## HoCo2Ga3 in Cmcm, orthorhombic, (010) slab
DFT (r2SCAN) results
remark: on (010), N next to Ho, H to Co and Ho
barrier to splitting adsorbed NH3 in r2SCAN: 1.28 eV
barrier to splitting gaseous NH3 in r2SCAN: 0.27 eV
transition-state energy for splitting NH3 in r2SCAN: 0.268 eV

## moganite (silicon dioxide)
hybrid DFT (HSE06) results
computed least direct gap: 7.96 eV
measured: SiO2 (P42/mnm): optical gap 8.75 eV (single crystal, 290 K, optical absorption threshold)

## La3Ta2N6 in I4/mmm, tetragonal
DFT (r2SCAN) results
elongation of the equilibrium shape: 1
flatness of the equilibrium shape: 1.16
share of the equilibrium shape on its main form of face: 33 %
mean surface energy of the equilibrium shape: 1.324 J/m²
formation energy of a 5 nm particle: -1.479 eV per atom
sphericity of the equilibrium shape: 0.92

## chalcopyrite copper gallium telluride, neutral copper vacancy defect
r2SCAN+rVV10 with the RPA's correction results
energy of a vacancy of Cu with the RPA's correction: 0.47 eV

## CrCd4In7Sn4As16 in I-4, tetragonal, (101) slab
r2SCAN+rVV10 results
surface energy: 0.8 J/m²

## Gd2S3-type yttria, interstitial fluorine
r2SCAN, against HSE06's band edges results
defect's donor level, below the conduction-band bottom: 2.79 eV
defect's deepest level, from the nearer band edge: 1.52 eV
defect's acceptor level, above the valence-band top: 1.52 eV

## FeCo4Ga3 in P4/mmm, tetragonal, (104) slab
DFT (r2SCAN) results
work function: 4.7 eV

## GdIrIn in P-62m
r2SCAN+rVV10 results
formation energy: -0.8 eV per atom

## ZrMnFe in Amm2, orthorhombic, (001) slab
DFT (r2SCAN) results
surface energy: 2.0 J/m²

## antiperovskite Ca3BiN in Pm-3m, cubic
DFT (r2SCAN) results
density: 4.89 g/cm³
energy above competing phases: -124 meV/atom
cohesive energy: 3.88 eV/atom

## Na2ZrTe3 in C2/m, monoclinic, (10-1) slab
r2SCAN+rVV10 results
semilocal electron affinity: 3.94 eV
semilocal ionisation energy: 4.88 eV

## 1T-platinum diselenide in P-3m1, trigonal, (0001) slab
the study of adsorption in BEEF-vdW (on RPBE's structures) results
spread of the adsorption energy of O over BEEF-vdW's ensemble: 0.06 eV
spread of the adsorption energy of OOH over BEEF-vdW's ensemble: 0.31 eV
spread of the adsorption energy of O less that of OOH over BEEF-vdW's ensemble: 0.26 eV

## Ga4TeSe3 in Cm, monoclinic
hybrid DFT (HSE06) results
computed least direct gap: 1.58 eV

## Gd4Te7 in P2, interstitial H
DFT (r2SCAN) results
binding energy of one added H atom: -0.88 eV
volume that one added H atom takes up: 1.6 Å³
change of the cell's net moment with one H atom added: 0.07 μB

## CaW2O6 in Pnma, orthorhombic
DFT (r2SCAN) results
density: 7.47 g/cm³
cohesive energy: 6.43 eV/atom
states at Fermi level: 0.313 per eV per atom

## LiLa3Te4 in I4/mmm, tetragonal, (100) slab
DFT (r2SCAN) results
remark: on (100), next to La
barrier to splitting adsorbed NH3 in r2SCAN: 1.66 eV
barrier to splitting gaseous NH3 in r2SCAN: 0.80 eV
energy of NH3's fragments side by side in r2SCAN: -0.61 eV
transition-state energy for splitting NH3 in r2SCAN: 0.797 eV